Simulation summary

* CaLa2B10O19 in C2, at 300 K: DFT (r2SCAN) lattice thermal conductivity 4.8 W/(m K), isotopically pure lattice thermal conductivity 4.8 W/(m K), polycrystalline lattice thermal conductivity (100 nm grain size) 3.2 W/(m K), phonon thermal diffusivity Dph 2.2 mm²/s, heat capacity at constant volume (Cv) 2.15 MJ/(m³ K), heat-capacity-weighted anharmonic phonon linewidth as a percentage of frequency 1.1
* Ba2GaTaO6 in Fm-3m, at 300 K: DFT (r2SCAN) lattice thermal conductivity 7.9 W/(m K), isotopically pure lattice thermal conductivity 7.9 W/(m K), polycrystalline lattice thermal conductivity (100 nm grain size) 5.6 W/(m K), phonon thermal diffusivity Dph 3.1 mm²/s, heat capacity at constant volume (Cv) 2.57 MJ/(m³ K), heat-capacity-weighted anharmonic phonon linewidth as a percentage of frequency 2.0
* Sc2Se3 in Fddd, at 600 K: DFT (r2SCAN) lattice thermal conductivity 2.1 W/(m K), isotopically pure lattice thermal conductivity 2.1 W/(m K), polycrystalline lattice thermal conductivity (100 nm grain size) 1.5 W/(m K), phonon thermal diffusivity Dph 1.2 mm²/s, heat capacity at constant volume (Cv) 1.68 MJ/(m³ K), heat-capacity-weighted anharmonic phonon linewidth as a percentage of frequency 3.4
* La4N2Se3 in C2/c, at 600 K: r2SCAN+rVV10 lattice thermal conductivity 1.4 W/(m K), isotopically pure lattice thermal conductivity 1.4 W/(m K), polycrystalline lattice thermal conductivity (100 nm grain size) 1.2 W/(m K), phonon thermal diffusivity Dph 0.86 mm²/s, heat capacity at constant volume (Cv) 1.60 MJ/(m³ K), heat-capacity-weighted anharmonic phonon linewidth as a percentage of frequency 3.3
* RbAuI4O12 in C2, at 300 K: DFT (r2SCAN) lattice thermal conductivity 0.94 W/(m K), isotopically pure lattice thermal conductivity 0.94 W/(m K), polycrystalline lattice thermal conductivity (100 nm grain size) 0.82 W/(m K), phonon thermal diffusivity Dph 0.49 mm²/s, heat capacity at constant volume (Cv) 1.94 MJ/(m³ K), heat-capacity-weighted anharmonic phonon linewidth as a percentage of frequency 3.2
* Hf3CrSe8 in R-3m, at 300 K: r2SCAN+rVV10 (remark: metallic, and in good metals electrons carry most of the heat; the lattice part leaves out scattering by electrons, so may be too high) lattice thermal conductivity 5.4 W/(m K), isotopically pure lattice thermal conductivity 5.5 W/(m K), polycrystalline lattice thermal conductivity (100 nm grain size) 3.0 W/(m K), phonon thermal diffusivity Dph 3.4 mm²/s, heat capacity at constant volume (Cv) 1.61 MJ/(m³ K), heat-capacity-weighted anharmonic phonon linewidth as a percentage of frequency 1.3
* GaSiTe in R-3m, at 300 K: r2SCAN+rVV10 lattice thermal conductivity 23 W/(m K), isotopically pure lattice thermal conductivity 27 W/(m K), polycrystalline lattice thermal conductivity (100 nm grain size) 10 W/(m K), phonon thermal diffusivity Dph 16 mm²/s, heat capacity at constant volume (Cv) 1.41 MJ/(m³ K), heat-capacity-weighted anharmonic phonon linewidth as a percentage of frequency 0.45
* CaPO3 in P21/c, at 300 K: DFT (r2SCAN) lattice thermal conductivity 4.1 W/(m K), isotopically pure lattice thermal conductivity 4.1 W/(m K), polycrystalline lattice thermal conductivity (100 nm grain size) 3.0 W/(m K), phonon thermal diffusivity Dph 2.2 mm²/s, heat capacity at constant volume (Cv) 1.87 MJ/(m³ K), heat-capacity-weighted anharmonic phonon linewidth as a percentage of frequency 2.3
* Pr2Te4O11 in C2/c, at 300 K: DFT (r2SCAN) lattice thermal conductivity 1.9 W/(m K), isotopically pure lattice thermal conductivity 1.9 W/(m K), polycrystalline lattice thermal conductivity (100 nm grain size) 1.5 W/(m K), phonon thermal diffusivity Dph 0.92 mm²/s, heat capacity at constant volume (Cv) 2.10 MJ/(m³ K), heat-capacity-weighted anharmonic phonon linewidth as a percentage of frequency 2.7
* ScKSeS in R3m, at 300 K: DFT (r2SCAN) lattice thermal conductivity 4.5 W/(m K), isotopically pure lattice thermal conductivity 4.5 W/(m K), polycrystalline lattice thermal conductivity (100 nm grain size) 3.5 W/(m K), phonon thermal diffusivity Dph 2.8 mm²/s, heat capacity at constant volume (Cv) 1.59 MJ/(m³ K), heat-capacity-weighted anharmonic phonon linewidth as a percentage of frequency 1.6
* VAgRb2Se4 in Fddd, at 300 K: r2SCAN+rVV10 a-axis phonon thermal conductivity κph 0.64 W/(m K), b-direction phonon thermal conductivity kph 0.32 W/(m K), lattice thermal conductivity κl in the c direction 0.33 W/(m K)
* CrBa5N5 in C2/m, at 300 K: r2SCAN+rVV10 a-axis phonon thermal conductivity κph 3.6 W/(m K), b-direction phonon thermal conductivity kph 3.3 W/(m K), lattice thermal conductivity κl in the c direction 1.4 W/(m K)
* PbAc3Ga5O14 in P321, at 300 K: DFT (r2SCAN) lattice thermal conductivity 1.3 W/(m K), isotopically pure lattice thermal conductivity 1.3 W/(m K), polycrystalline lattice thermal conductivity (100 nm grain size) 1.2 W/(m K), phonon thermal diffusivity Dph 0.57 mm²/s, heat capacity at constant volume (Cv) 2.29 MJ/(m³ K), heat-capacity-weighted anharmonic phonon linewidth as a percentage of frequency 3.7
* CsCl-type AlRh, at 600 K: DFT (r2SCAN) (remark: metallic, and in good metals electrons carry most of the heat; by r2SCAN, their part is 170 W/(m K) at 300 K; the lattice part leaves out scattering by electrons, so may be too high) lattice thermal conductivity 11 W/(m K), isotopically pure lattice thermal conductivity 11 W/(m K), polycrystalline lattice thermal conductivity (100 nm grain size) 8.0 W/(m K), phonon thermal diffusivity Dph 3.5 mm²/s, heat capacity at constant volume (Cv) 3.04 MJ/(m³ K), heat-capacity-weighted anharmonic phonon linewidth as a percentage of frequency 1.6
* X2-Er2SiO5 in C2/c, at 300 K: DFT (r2SCAN) a-axis phonon thermal conductivity κph 3.6 W/(m K), b-direction phonon thermal conductivity kph 3.9 W/(m K), lattice thermal conductivity κl in the c direction 3.7 W/(m K) [experimental value: thermal conductivity = 2.7 W/(m K) (polycrystal, 295 K, approximate measured value quoted from Tian 2016)]
* In2Ca5P6 in Pbam, at 600 K: DFT (r2SCAN) a-axis phonon thermal conductivity κph 1.2 W/(m K), b-direction phonon thermal conductivity kph 1.2 W/(m K), lattice thermal conductivity κl in the c direction 2.1 W/(m K)